Computed values

| compound | space group | case | expt. | theory | remark | result |
|---|---|---|---|---|---|---|
| orthorhombic Ni$_3$GeSi$_2$ | Pmm2 | (001)-plane biaxial strain: -1% | - | DFT (PBE) | - | lattice parameter along the a axis 3.141 angstrom; unit-cell parameter b 3.226 angstrom; lattice parameter c 14.36 angstrom; calculated density 6.960 g cm⁻³; mean nearest-neighbour distance 2.359 angstrom; minimum first-shell distance around Ni 2.319 angstrom |
| 4H-germanium | - | - | a = 3.99, c = 13.107 Å (4-layer polytype, powder X-ray diffraction refinement); Ge (diamond, Fd-3m): density = 5.32 g/cm³ (298 K) | DFT (PBE) | - | lattice parameter along the a axis 4.069 angstrom; lattice parameter c 13.31 angstrom; calculated density 5.056 g cm⁻³; mean nearest-neighbour distance 2.488 angstrom |
| gamma-TiAl | P4/mmm | - | TiAl (tetragonal P4/mmm): a = 2.826, c = 4.074 Å (phase in multiphase Dy-doped Ti-Al alloy, XRD Rietveld refinement); TiAl (γ, tetragonal, P4/mmm): density = 3.84 g/cm³ | DFT (PBEsol) | - | lattice parameter along the a axis 2.793 angstrom; lattice parameter c 4.041 angstrom; calculated density 3.942 g cm⁻³; mean nearest-neighbour distance 2.793 angstrom; minimum first-shell distance around Ti 2.793 angstrom; longest Ti–X distance (X = first-shell neighbor) 2.826 angstrom |
| orthorhombic Cu$_3$Ni$_3$In$_2$Sb$_2$ | Pmm2 | (001)-plane biaxial strain: -3.6% | - | DFT (PBEsol) | - | lattice parameter along the a axis 4.029 angstrom; unit-cell parameter b 5.029 angstrom; lattice parameter c 7.619 angstrom; calculated density 9.034 g cm⁻³; mean nearest-neighbour distance 2.456 angstrom; minimum first-shell distance around In 2.514 angstrom |
| tetragonal Sr$_2$CuCl$_4$I$_2$ | I4/mmm | P = 4.5 GPa | - | r2SCAN meta-GGA | doubtful | lattice parameter along the a axis 7.122 angstrom; lattice parameter c 9.998 angstrom; calculated density 4.155 g cm⁻³; minimum first-shell distance around Cl 2.188 angstrom; longest Cl–X distance (X = first-shell neighbor) 2.188 angstrom; volumetric change -14.87 % |
| Cd3In2Ge3C2 | P-6m2 | at 3 GPa | - | r2SCAN meta-GGA | - | lattice parameter along the a axis 3.849 angstrom; lattice parameter c 15.57 angstrom; calculated density 6.722 g cm⁻³; mean nearest-neighbour distance 2.267 angstrom; In-site bond length averaged over the 3 nearest neighbours 2.778 angstrom |
| monoclinic VPt$_2$Pd | P2$_1$/m | - | - | DFT (PBE) | - | lattice parameter along the a axis 4.824 angstrom; unit-cell parameter b 5.481 angstrom; lattice parameter c 9.157 angstrom; lattice angle β of the conventional cell 100.9 ° |
| AuBiH4 | Cmmm | at 4 GPa | - | rev-vdW-DF2 | - | lattice parameter along the a axis 6.342 angstrom; unit-cell parameter b 6.809 angstrom; lattice parameter c 3.288 angstrom; calculated density 9.590 g cm⁻³; mean nearest-neighbour distance 1.873 angstrom; minimum first-shell distance around Au 1.739 angstrom |
| monoclinic RbMg$_4$ScAs$_4$ | P2/m | (001)-plane biaxial strain: +1% | - | DFT (PBEsol) | - | lattice parameter along the a axis 7.127 angstrom; unit-cell parameter b 4.367 angstrom; lattice parameter c 7.596 angstrom; calculated density 3.704 g cm⁻³; mean nearest-neighbour distance 2.695 angstrom; minimum first-shell distance around Rb 3.155 angstrom |
| CaZrO2I2 | P4mm | at 0.5 GPa | - | PBE+D3(BJ) | - | lattice parameter along the a axis 3.799 angstrom; lattice parameter c 8.995 angstrom; calculated density 5.335 g cm⁻³; mean nearest-neighbour distance 2.517 angstrom; minimum first-shell distance around Ca 2.357 angstrom; longest Ca–X distance (X = first-shell neighbor) 2.357 angstrom |
| FeB-type titanium monoboride | - | (001)-plane biaxial strain: -1.6% | TiB (Pnma): a = 6.12, b = 3.06, c = 4.56 Å (diffraction, on the paper's own axes); unstrained TiB (Pnma): density = 4.57 g/cm³ | DFT (PBEsol) | - | lattice parameter along the a axis 5.964 angstrom; unit-cell parameter b 2.986 angstrom; lattice parameter c 4.559 angstrom; calculated density 4.801 g cm⁻³; mean nearest-neighbour distance 2.041 angstrom; minimum first-shell distance around Ti 2.302 angstrom |
| Hg6SeS2Te3 | P31m | - | - | DFT (PBEsol) | - | lattice parameter along the a axis 7.630 angstrom; lattice parameter c 7.237 angstrom; calculated density 7.871 g cm⁻³; mean nearest-neighbour distance 2.631 angstrom; minimum first-shell distance around Te 2.767 angstrom; longest Te–X distance (X = first-shell neighbor) 2.817 angstrom |
| trigonal Ga$_4$TeSe$_3$ | P3m1 | (0001)-plane biaxial strain: -0.5% | - | PBE+D3(BJ) | - | lattice parameter along the a axis 3.841 angstrom; lattice parameter c 16.09 angstrom; calculated density 5.196 g cm⁻³; mean nearest-neighbour distance 2.489 angstrom; minimum first-shell distance around Te 2.617 angstrom; longest Te–X distance (X = first-shell neighbor) 2.617 angstrom |
| orthorhombic TaOS | Pmn2$_1$ | P = 6 GPa | - | DFT (PBEsol) | - | lattice parameter along the a axis 3.074 angstrom; unit-cell parameter b 5.604 angstrom; lattice parameter c 5.064 angstrom; calculated density 8.720 g cm⁻³; mean nearest-neighbour distance 2.103 angstrom; minimum first-shell distance around S 2.350 angstrom |
| shandite-type Rh$_3$Pb$_2$S$_2$ | - | - | a = 5.702 Å (rhombohedral), density = 10.01 g/cm³ (rhombohedral, directly measured) | DFT (PBEsol) | - | lattice parameter along the a axis 5.713 angstrom; lattice parameter c 13.79 angstrom; calculated density 10.06 g cm⁻³; mean nearest-neighbour distance 2.464 angstrom; minimum first-shell distance around Rh 2.312 angstrom; longest Rh–X distance (X = first-shell neighbor) 2.312 angstrom |
| orthorhombic In$_2$Ga$_2$AlN$_5$ | Imm2 | (001)-plane biaxial strain: +2% | - | DFT (PBEsol) | - | lattice parameter along the a axis 3.349 angstrom; unit-cell parameter b 16.79 angstrom; lattice parameter c 4.575 angstrom; calculated density 6.020 g cm⁻³; mean nearest-neighbour distance 1.977 angstrom; minimum first-shell distance around Al 1.909 angstrom |